Computed values

Q: What does MACE-MPA-0 (machine-learned potential) give for CuGaSe2 [P3m1]?
A: The V/N is 22.9 A^3/atom.
Experimentally, CuGaSe2 (I-42d) has a volume of 21.76 Å³/atom (293 K, diffraction).

Q: What does WC give for V5Si3 [P63/mcm] (remark: doubtful)?
A: The magnetic moment is 0.00 μB/atom.